Calculated properties

[HISS] Cs2MgGeTe4 (I-42m): volume = 38.6 Å3/atom
[BEEF-vdW] tetragonal MoRh2Ru4Ta (No. 123): volume = 14.7 Å3/atom
[HSE06] tetragonal GeMg4Mn4Si3 (No. 107), +0.5% [110] uniaxial strain (remark: not the ground state; doubtful): volume = 18.2 Å3/atom
[r²SCAN+rVV10] monoclinic CdCu2SSe3Sn (No. 8): volume = 23.3 Å3/atom
[PET-OMat-S+D3(BJ) (machine-learned potential)] HgTe (F-43m): volume = 35.2 Å3/atom [expt.: volume 33.50 Å³/atom (diffraction)]
[PBEsol] CsNaLiTaS4 (I-4): volume = 26.9 Å3/atom
[PBEsol] tetragonal Al2FeMn (No. 123), +1% (100) biaxial strain: volume = 12.2 Å3/atom
[MACE-MPA-0 (machine-learned potential)] NbPd2Al (P4/mmm), at 8 GPa: volume = 14.6 Å3/atom
[LDA] orthorhombic C2LaNi (No. 38): volume = 13.2 Å3/atom
[LDA] cubic BC4CuN4 (No. 215), -1.2% (111) biaxial strain: volume = 14.9 Å3/atom
[rVV10] monoclinic AuI (No. 12): volume = 35.8 Å3/atom [expt.: AuI (P42/ncm): volume 32.48 Å³/atom (diffraction)]
[MS0] cubic GaIr2Zn (No. 225): volume = 13.3 Å3/atom